## rutile GeO2 (P42/mnm), (100) surface, 17.7 Å film
DFT-LDA results
electron affinity: 6.80 eV

## B31 rhodium monogermanide (100), 11.3 Å thick film
GGA-PBE results
work function: 4.54 eV

## epsilon-GaTe (P-6m2), sheet, 1 layer
HSE06 hybrid DFT results
calculated band gap: 2.21 eV
expt.: GaTe (C2/m): band gap 1.67 eV (nanostructure, 4 layers, room-temperature photoluminescence peak)

## cerium trialuminide, (111)-oriented slab, thickness ~10 Å, Mg replacing the outermost Ce atoms
DFT-LDA results
density of states within about 0.2 eV of the Fermi level: 0.924 states/eV per atom

## B2 HfCo (110), 8.8 Å thick film
rev-vdW-DF2 results
remark: not the ground state
net moment: 0.00 μB per atom

## GaNbO4 (C2/m), (001) surface, 6.3 Å film
optB88-vdW results
electron affinity: 3.48 eV

## B1 lanthanum monotelluride
GGA-PBE results
lattice constant a: 6.484 Å
density: 6.494 g/cm³
mean distance to the nearest neighbour: 3.242 Å
shortest distance between two atoms: 3.242 Å
expt.: a = 6.429 Å (NaCl type), density 6.68 g/cm³ (cubic, theoretical density)

## FeSe (P4/nmm), sheet, 2 layers
rev-vdW-DF2 results
remark: doubtful
density of states within about 0.2 eV of the Fermi level: 0.735 states/eV per atom

## ScGe2SbTe5 (P3m1, No. 156)
r2SCAN+rVV10 results
lattice constant a: 4.199 Å
lattice constant c: 17.06 Å

## MgHg3ZnTe5 (Imm2, No. 44), neutral Hg-site vacancy (site 1 of 3), 30-atom simulation cell, with respect to the elemental phases
GGA-PBE results
remark: doubtful: it includes the strain energy of another functional's geometry
defect formation energy: 1.61 eV

## InGaS2 (P-3m1), sheet, 2 layers
HSE06@PBE results
calculated band gap: 2.27 eV

## In4AlGaP3As3 (Cm, No. 8)
GGA-PBEsol results
mean electron mass: 0.04 electron masses

## ordered Hf0.5Ti0.5B (Pmn21, No. 31)
PET-OMat-S (machine-learned potential) results
shear modulus (Hill average): 156.5 GPa
Young's modulus (Hill average): 367.6 GPa

## matlockite-type SrFCl (P4/nmm, No. 129), Se on the Cl site, 1-in-8 replacement
r2SCAN meta-GGA results
calculated widest gap near the Fermi level: 4.168 eV
calculated gap between filled and empty levels: 0.870 eV

## PbGeCSi (P3m1, No. 156)
PET-OMat-S (machine-learned potential) results
energy of formation: 0.60 eV per atom

## SnGeSi2O8 (C2/m), neutral Si vacancy, 36-atom cell
GGA-PBEsol results
mean outward shift of the defect site's first shell of neighbours: 0.191 Å
largest shift of a host atom: 0.364 Å

## InGaSeTe (P3m1, No. 156), two-dimensional crystal, 4-layer
DFT-LDA results
remark: doubtful
ionization potential: 4.72 eV

## Ba4Cl5F3 (Pm, No. 6)
SevenNet-0 (machine-learned potential) results
energy of formation: -3.08 eV per atom

## ZrSnSe4 (110) (Imma, No. 74), 8.2 Å thick film
MS2 results
electron affinity: 5.49 eV

## anatase-type tin(IV) oxide
GGA-PBEsol results
volume: 13.8 Å³ per atom
expt.: SnO2 (P42/mnm): volume 11.91 Å³/atom (diffraction)

## WSeTe (P63mc, No. 186), two-dimensional crystal, 3-layer
DFT-LDA results
remark: doubtful
electron affinity: 3.47 eV

## CuPt-ordered In0.5Ga0.5P
PET-OMat-S (machine-learned potential) results
volume: 23.6 Å³ per atom

## germanium(II) selenide, two-dimensional crystal
r2SCAN meta-GGA results
electron affinity: 3.25 eV

## ordered Sc0.5Ga0.5N (010) (Pmc21, No. 26), 11.8 Å thick film
GGA-PBEsol results
surface energy: 1.76 J/m²

## rutile-type silicon(IV) oxide
GGA-PBE results
lattice constant a: 4.236 Å
lattice constant c: 2.690 Å
density: 4.133 g/cm³
mean distance to the nearest neighbour: 1.774 Å
shortest distance between two atoms: 1.774 Å
expt.: a = 4.179, c = 2.665 Å (stishovite, 298 K, X-ray diffraction), density 4.3 g/cm³ (stishovite)

## 1T-Nb2CS2
PBE+D3(BJ) results
lattice constant a: 3.241 Å
lattice constant c: 8.438 Å
density: 5.668 g/cm³
mean distance to the nearest neighbour: 2.324 Å
mean spacing of the layers: 8.438 Å
expt.: a = 3.269, c = 8.547 Å (diffraction)

## BeZnO2 (I-42d), (110) surface, 6.0 Å film
GGA-PBEsol results
electron affinity: 3.58 eV

## InAlN2 (Pmn21), neutral In interstitial, 32-atom cell, from the pure elements
GGA-PBE results
defect formation energy: 7.54 eV

## 2H-germanium carbide (10-10), H-capped slab of thickness 8.4 Å
GGA-PBE results
ionization potential: 4.45 eV

## CoCu2 (110) (I4/mmm, No. 139), 6.9 Å thick film
MACE-MPA-0 (machine-learned potential) results
surface energy: 1.64 J/m²

## ordered Zr0.5Ti0.5N (110) (P4/mmm, No. 123), 6.7 Å thick film
GGA-PBE results
surface energy: 1.23 J/m²

## wurtzite gallium monophosphide (P63mc, No. 186)
GGA-PBEsol results
volume: 20.1 Å³ per atom
expt.: GaP (F-43m): volume 20.24 Å³/atom (diffraction)